Simulation summary

Formula, Space group, System, Method, Average volume per atom [Å^3/atom], measured
AgNi₄Sn, F4̄3m, -, optB86b-vdW, 13.3, -
rhombohedral Sb, R-3m, -1.5% biaxial strain in the (10-10) plane, DFT-PBEsol, 29.3, "unstrained Sb (R-3m): volume = 30.21 Å³/atom (299 K, diffraction)"
ordered Ga₀.₅Al₀.₅Te₀.₁₂₅Se₀.₈₇₅, P3m1, uniaxial strain ε = +1% along [112̄0], r2SCAN+D3(BJ), 25.6, -
ordered ZnS₀.₅Te₀.₅, R3m, -, hybrid DFT (HSE06), 24.3, -
GeF₄, I4̄3m, -, rVV10, 15.5, volume = 16.50 Å³/atom (diffraction)
Sr2BiNbO6, C2/m, -, MACE-MPA-0 (machine-learned potential), 15.4, -
Ga₂S₃, Pbcn, -, DFT (r2SCAN), 17.7, "Ga2S3 (Cc): volume = 21.34 Å³/atom (294 K, diffraction)"
La₂NiZn, Fm3̄m, -, r2SCAN+rVV10, 23.9, -